formula	symmetry	case	method	remark	cell volume per atom [Å^3/atom]	experiment
Co2CuPtNi2Si6	Pm	1 + 1 superlattice	PBEsol	-	13	-
TiRh$_4$ZnCdAl	P4/mmm	superlattice, 3/3 stacking	PBEsol	-	14	-
LuGe	Cmcm	-	optB88-vdW	-	22	-
NaInSe$_2$	R$\bar{3}$m	-	PET-OMat-S (machine-learned potential)	-	25	volume = 23.79 Å³/atom (diffraction)
Fe$_2$In	P$\bar{3}$m1	-	LDA	-	13	-
Mn$_2$CoIn	F$\bar{4}$3m	-	PET-OMat-S (machine-learned potential)	not the ground state	14	-
Ti3InN	Pm-3m	-	PET-OMat-S (machine-learned potential)	-	15	-
BaAgSb	P63/mmc	-	r²SCAN	-	32	volume = 30.99 Å³/atom (diffraction)